DFT results

W<sub>2</sub>Ru<sub>4</sub>IrPt [C2, No. 5], C2 order / SG4 (remark: doubtful: it includes the strain energy of another functional's geometry) / formation energy -0.25 eV per atom
MnAuF<sub>6</sub> [R-3, No. 148] / DFT-LDA / density of states within about 0.2 eV of the Fermi level 0.645 states/eV per atom / spin polarisation near the Fermi level 98.16 % / largest spin moment on one atom 2.396 μB
Ta6CrOsRu4 [Immm] / optB86b-vdW / density of states within about 0.4 eV of the Fermi level 0.917 states/eV per atom
Re<sub>3</sub>Se<sub>2</sub>Te<sub>4</sub> [P-6m2, No. 187], on the lattice of W3Se2Te4 / r2SCAN+rVV10 / density of states within about 0.2 eV of the Fermi level 0.957 states/eV per atom
ordered Zn<sub>0.75</sub>Cd<sub>0.25</sub>S<sub>0.5</sub>Se<sub>0.5</sub> [R-3m, No. 166] / r2SCAN-L (remark: doubtful: it includes the strain energy of another functional's geometry) / formation energy -0.57 eV per atom
TiMo2SiN2 [P4mm], on the lattice of CrMo2SiN2 / r2SCAN meta-GGA / mean distance to the nearest neighbour 2.161 Å / mean distance from the Ti site to its first shell of neighbours 2.198 Å
Mg<sub>2</sub>Ni<sub>3</sub>As [R-3m, No. 166] / PBEsol+DMFT / largest lasting moment of a d shell in the paramagnet 0.052 μB / largest instantaneous moment of a d shell 0.935 μB / mass enhancement of the quasiparticles 1.226
KLaO<sub>2</sub> [P6<sub>3</sub>/mmc, No. 194], at 10 GPa / GGA-PBEsol / bulk modulus 114 GPa
FeSn (iron monostannide) [P6/mmm, No. 191], on the lattice of FeGe / GGA-PBEsol / mean distance to the nearest neighbour 2.443 Å / mean distance from the Sn site to its 6 nearest neighbours 2.444 Å
C<sub>16</sub>H<sub>8</sub>O<sub>3</sub> [P2<sub>1</sub>2<sub>1</sub>2<sub>1</sub>, No. 19] / r2SCAN+rVV10 / mean electron effective mass 2.32 electron masses
ordered Hf<sub>0.5</sub>Ti<sub>0.5</sub>VGe [Cmcm, No. 63] / optPBE-vdW / density of states within about 0.4 eV of the Fermi level 0.655 states/eV per atom
β-magnesium pyrovanadate, -1.5% biaxial strain in the (001) plane / HSE06 hybrid DFT / lattice constant a 4.847 Å / lattice constant b 5.346 Å / lattice constant c 10.82 Å / density 3.296 g/cm³ / mean distance to the nearest neighbour 1.738 Å / shortest distance from O to its first shell of neighbours 1.613 Å [measured: Mg2V2O7 (triclinic, P-1): a = 4.93, b = 5.42, c = 10.679 Å (powder XRD, on the paper's own axes); unstrained Mg2V2O7 (triclinic, P-1): density 3.1 g/cm³]
L12 Pt3Sn [Pm-3m], +2% uniaxial strain along [111] / r2SCAN-L / theoretical band gap 0.00 eV
LaMn<sub>2</sub>GeSi [I4mm, No. 107], spins alternating (110) planes / GGA-PBEsol / volume 17.0 Å³ per atom
W<sub>3</sub>Sn [Pm-3n, No. 223] / MACE-MPA-0 (machine-learned potential) / volume 16.6 Å³ per atom
ordered Mo<sub>0.5</sub>W<sub>0.5</sub>B<sub>2</sub> [R-3m, No. 166], R-3m order with 14% unlike pairs / LAK / density of states within about 0.4 eV of the Fermi level 0.273 states/eV per atom
FrK<sub>2</sub>NbO<sub>4</sub> [I-42m, No. 121], +1.5% shear strain between [110] and [001] / PET-MAD-S 1.6 (machine-learned potential) / energy relative to the unstrained cell -0.015 meV/atom / shear stress 0.097 GPa
CaCrBr6 [R-3] / HSE06 hybrid DFT / elastic constant C11 33.47 GPa / elastic constant C12 14.54 GPa / elastic constant C13 15.43 GPa / elastic constant C33 38.29 GPa / largest spin moment on one atom 3.008 μB
LiSr<sub>2</sub>AuO<sub>4</sub> [P4/mmm, No. 123], +1% biaxial strain in the (001) plane / GGA-PBEsol / volume 13.9 Å³ per atom
BaIr<sub>2</sub>Ga<sub>5</sub> [Immm, No. 71] / GGA-PBEsol / formation energy -0.50 eV per atom
NbSn<sub>2</sub>Se<sub>2</sub>S<sub>4</sub> [C2/m, No. 12], +1.5% biaxial strain in the (001) plane, other dimensions held / rVV10 / theoretical band gap 0.00 eV
ZrSn2PtSe8 [P2/m] / HSE06+D3 / theoretical band gap 0.93 eV
ordered AlP<sub>0.4</sub>As<sub>0.4</sub>Sb<sub>0.2</sub> [C2, No. 5] / HSE06 hybrid DFT / theoretical smallest direct gap 2.227 eV
hexagonal delafossite ScCuO<sub>2</sub> / TM / volume 12.8 Å³ per atom [measured: volume 12.78 Å³/atom (11 K, diffraction)]
TiCo<sub>2</sub>Sn [P4/mmm, No. 123], -0.5% biaxial strain in the (001) plane / GGA-PBEsol / lowest optical phonon at the zone centre (negative if imaginary) 139.2 cm⁻¹
NbMoMgC [P-3m1, No. 164], on the lattice of NbMoInC / r2SCAN+SOC / density of states within about 0.2 eV of the Fermi level 0.610 states/eV per atom
SrCoHgGa<sub>2</sub> [P4/mmm, No. 123] / GGA-PBEsol / density of states within about 0.2 eV of the Fermi level 0.594 states/eV per atom
HfAg<sub>8</sub> [I4/mmm, No. 139] / SevenNet-0 (machine-learned potential) / volume 18.3 Å³ per atom
alpha-cristobalite silica / evGW0@r2SCAN / theoretical smallest direct gap 9.289 eV [measured: SiO2 (P42/mnm): optical gap 8.75 eV (single crystal, 290 K, optical absorption threshold)]
MgV<sub>2</sub>O<sub>5</sub> [Cmcm, No. 63], -1.2% uniaxial strain along [001] / GGA-PBEsol / mean electron effective mass 2.34 electron masses
Al<sub>4</sub>SiC<sub>4</sub> [P6<sub>3</sub>mc, No. 186], at 1.5 GPa / r2SCAN meta-GGA / mean electron effective mass 0.33 electron masses
Ag<sub>5</sub>Si [P-62m, No. 189] / r2SCAN meta-GGA / formation energy 0.14 eV per atom